With PBEsol, we obtain for MgAl2S4 (Pnma) (+2.25% biaxial strain in the (010) plane) an energy relative to the unstrained cell of 8.316 meV/atom and a mean in-plane stress, positive in tension of 3.094 GPa.
Calculations on monoclinic Cr₆C₅ (C2/m, #12) with PET-OMat-S (machine-learned potential) (remark: without LO-TO splitting) yield a top optical phonon of 850 cm⁻¹.
Calculations on α-SnCN₂H₅I₃ (Amm2, #38) (+1.5% uniaxial strain along [010]) with LDA yield a mean electron mass of 0.09 electron masses.
Calculations on Sn3Si3N8 (R3) with r2SCAN yield a mean electron mass of 0.25 electron masses.
Calculations on monoclinic ordered MoS₁.₅Se₀.₅ (P2/m, #10) with PET-MAD-S 1.6+D3(BJ) (machine-learned potential) yield an energy of formation of -0.99 eV per atom.
With PET-MAD-S 1.6+D3(BJ) (machine-learned potential), we obtain for trigonal ordered Ga₀.₆₂₅Al₀.₃₇₅Se (P3m1, #156) a volume of 24.5 Å³ per atom.
With PBEsol, we obtain for rhombohedral Ru₃WO₈ (R3̄, #148) (+2.4% biaxial strain in the (0001) plane, other dimensions held) a density of states within about 0.4 eV of the Fermi level of 0.677 states/eV per atom and a mean in-plane stress, positive in tension of 15.06 GPa.
Calculations on a sheet of SnZnSSe (-2% uniaxial strain in its plane, at right angles to a shortest lattice vector) with PBEsol yield a lattice constant a of 3.947 Å, a lattice constant b of 4.500 Å, a mean distance to the nearest neighbour of 2.404 Å, a height between the outermost atoms of 2.624 Å, a shortest distance from S to its first shell of neighbours of 2.281 Å and a longest distance from S to its first shell of neighbours of 2.281 Å.
Calculations on monoclinic Ba₄P₂FCl (C2/m, #12) (+0.5% biaxial strain in the (010) plane) with PET-MAD-S 1.6 (machine-learned potential) yield an energy relative to the unstrained cell of 0.282 meV/atom and a mean in-plane stress, positive in tension of 0.268 GPa.
With PBE, we obtain for orthorhombic YScIn₂N₄ (Pmm2, #25) (-0.8% uniaxial strain along [100]) an energy relative to the unstrained cell of 0.839 meV/atom and a uniaxial stress, positive in tension of -2.414 GPa.
Calculations on a nanosheet of Sn₂PtS₂Se₄ (+1.6% biaxial strain in its plane) with HSE06@PBE yield an ionization potential of 6.32 eV.
With PBE, we obtain for ferroelectric LiTaO₃ (+2.4% biaxial strain in the (0001) plane) a volume of 11.2 Å³ per atom. Experimentally, unstrained LiTaO3 (R3c) has a volume of 10.57 Å³/atom (293 K, diffraction).
With PBE+D3(BJ), we obtain for 2H-WSe2 (P63/mmc) (+1.2% biaxial strain in the (0001) plane) a lattice constant a of 3.320 Å, a lattice constant c of 12.73 Å, a density of 9.340 g/cm³, a mean distance to the nearest neighbour of 2.543 Å, a shortest distance from Se to its first shell of neighbours of 2.543 Å and a longest distance from Se to its first shell of neighbours of 2.543 Å. Measurements on unstrained WSe2 (hexagonal, P63/mmc) find a = 3.28, c = 12.98 Å and a density of 9 g/cm³.
With PBEsol, we obtain for trigonal AuNi₃In₄ (P3m1, #156) a volume of 17.6 Å³ per atom.
With PBE, we obtain for orthorhombic RuV₄TaO₁₂ (Cmmm, #65) a net moment of 0.17 μB per atom.
With PBE, we obtain for orthorhombic GeSi₄C₄Sn (Imm2, #44) a lattice constant a of 3.128 Å, a lattice constant b of 18.01 Å, a lattice constant c of 4.648 Å, a density of 4.460 g/cm³, a mean distance to the nearest neighbour of 1.991 Å and a shortest distance from Si to its first shell of neighbours of 1.878 Å.
With PBE, we obtain for SnO2 (I41/amd) (on the lattice of TiO2) a computed smallest direct gap of 3.448 eV. In experiments on SnO2 (P42/mnm), the band gap is 3.5 eV (n-type electrode).
Calculations on Ba3CaSb2O (P4/mmm) with PBE yield an energy of formation of -1.17 eV per atom.
With MACE-MPA-0 (machine-learned potential), we obtain for monoclinic InGaAlN₃ (Cm, #8) an elastic Debye temperature of 557.6 K.
With PBE, we obtain for monoclinic LaTiFe₄Si₄ (C2/m, #12) (+3% uniaxial strain along [010]) a volume of 14.8 Å³ per atom.
With rVV10, we obtain for Ge4NF4Cl (Cm) a volume of 20.2 Å³ per atom.
Calculations on YScInN3 (Cmmm) with PET-OMat-S+D3(BJ) (machine-learned potential) yield a shear modulus (Hill average) of 111.4 GPa, a Young's modulus (Hill average) of 273.7 GPa, a highest zone-centre vibration of the computed cell of 581.6 cm⁻¹, an energy relative to the I4mm order of 7.149 meV/atom, a Poisson's ratio (Hill average) of 0.229 and a longitudinal speed of sound in a polycrystal of 7.117 km/s.
With vdW-DF-cx, we obtain for trigonal HfSnS₄ (P3̄m1, #164) (+2.4% biaxial strain in the (0001) plane) a volume of 23.0 Å³ per atom.
Calculations on rhombohedral PbBi₂SnO₆ (R3, #146) with RPBE (remark: doubtful: it includes the strain energy of another functional's geometry) yield an energy of formation of -1.11 eV per atom.
Calculations on trigonal Ag₃HBr₂ (P3̄m1, #164) with PBE yield a lowest optical phonon at the zone centre (negative if imaginary) of -611.9 cm⁻¹.
With vdW-DF-C09, we obtain for orthorhombic SnSe (Cmcm, #63) (-1% uniaxial strain along [100]) an energy relative to the unstrained cell of 0.521 meV/atom and a uniaxial stress, positive in tension of -0.623 GPa.
With AM05, we obtain for antiperovskite ZnCo₃C (no spin) (remark: doubtful: it includes the strain energy of another functional's geometry) an energy relative to the ferromagnetic start of 2.09 meV per Co atom.
With CHGNet 0.3.0 (machine-learned potential), we obtain for TiBiFe2O6 (R3) (+1% biaxial strain in the (0001) plane) a volume of 12.2 Å³ per atom.
Calculations on a nanosheet of Bi₂Te₃ with PBE yield an ionization potential of 5.44 eV.
Calculations on hexagonal Cd₂AsI (P6̄m2, #187) with rev-vdW-DF2 yield a density of states within about 0.2 eV of the Fermi level of 0.242 states/eV per atom and a mean Fermi velocity of 4.836 10⁵ m/s.
Calculations on Ga2Al2PSb3 (Pm) (+2.25% biaxial strain in the (001) plane) with r2SCAN yield a lowest optical phonon at the zone centre (negative if imaginary) of 53.16 cm⁻¹.
With PBE, we obtain for trigonal ordered Sn₀.₅Si₀.₅C (P3m1, #156) (remark: doubtful: it includes the strain energy of another functional's geometry) an energy of formation of 0.42 eV per atom.